Hf2Ge (space group I4/mcm) was studied in r²SCAN+SOC, where its atomic volume equals 19.2 Å^3/atom.
IrSi2 (space group Pnnm) was studied in GAM, where its atomic volume equals 14.8 Å^3/atom.
When unstrained NiSi2 (Fm-3m) is measured, the volume is 13.17 Å³/atom (diffraction). CaF2-type NiSi2 ((110)-plane biaxial strain: -2.25%) was studied in HISS, where its atomic volume equals 12.5 Å^3/atom.
Within GGA-PBEsol, GaCoFeHf (space group F-43m) is found to have an atomic volume of 13.0 Å^3/atom.
Within vdW-DF3-opt1, GaAg3 (space group Pm-3m) is found to have an atomic volume of 16.7 Å^3/atom.
Al6P5As (space group C222) (pressure: 2 GPa) was studied in r²SCAN, where its atomic volume equals 20.4 Å^3/atom.
Within BEEF-vdW, SrCaAuAs (space group F-43m) is found to have an atomic volume of 26.8 Å^3/atom.
Within N12-SX, Ra2NaO6Br (space group Fm-3m) ((001)-plane biaxial strain: -1.5%) is found to have an atomic volume of 14.5 Å^3/atom.
Within HSE03, LaAl (space group Pm-3m) is found to have an atomic volume of 27.5 Å^3/atom.
In experiments on unstrained VBiO4 (Pbcn), the volume is 13.51 Å³/atom (diffraction). tetragonal scheelite VBiO4 (space group I4_1/a) ((001)-plane biaxial strain: -2%) was studied in SG4, where its atomic volume equals 12.4 Å^3/atom.
Within SevenNet-0 (machine-learned potential), Zr2CSn MAX phase (space group P6_3/mmc) is found to have an atomic volume of 18.3 Å^3/atom.
Within GGA-PBEsol, W4SiC3 (space group Fmm2) is found to have an atomic volume of 11.5 Å^3/atom.
Within MS-PBEl, CrGe (space group P2_13) ((001)-plane biaxial strain: +1.5%) is found to have an atomic volume of 14.0 Å^3/atom.
AgYGe2S4 (space group P2/m) was studied in r²SCAN+rVV10+SOC, where its atomic volume equals 20.4 Å^3/atom.
Experimentally, unstrained GaN (P63mc) has a volume of 11.52 Å³/atom (diffraction). Within r²SCAN, zinc-blende GaN (space group F-43m) (+3% uniaxial strain along [111]) is found to have an atomic volume of 11.7 Å^3/atom.
Within SevenNet-l3i5 (machine-learned potential), PtIrO4 (space group Cmmm) is found to have an atomic volume of 11.4 Å^3/atom.
NiWSi2 (space group Cm) was studied in MACE-MPA-0 (machine-learned potential), where its atomic volume equals 12.9 Å^3/atom.
Ba2MgS2Br2 (space group I4/mmm) was studied in GGA-PBEsol, where its atomic volume equals 28.3 Å^3/atom.
NiPt5Fe2 (space group I4/mmm) was studied in EAM (force field), where its atomic volume equals 13.4 Å^3/atom.
Within HSE, InMg3Ba2 (space group R-3m) is found to have an atomic volume of 33.0 Å^3/atom.
Zn2NbSi (space group P4/mmm) was studied in SevenNet-l3i5 (machine-learned potential) (remark: doubtful: it relaxed to a cell whose proportions differ from the given one's by over 8%), where its atomic volume equals 15.2 Å^3/atom.
Within GGA-PBEsol, RuCo2Si2 (space group Fmmm) is found to have an atomic volume of 12.0 Å^3/atom.
Pd2YMg (space group P4/mmm) was studied in HSEsol, where its atomic volume equals 18.3 Å^3/atom.
RbBr3 (space group P-1) was studied in PET-OMAD-S (machine-learned potential), where its atomic volume equals 40.5 Å^3/atom.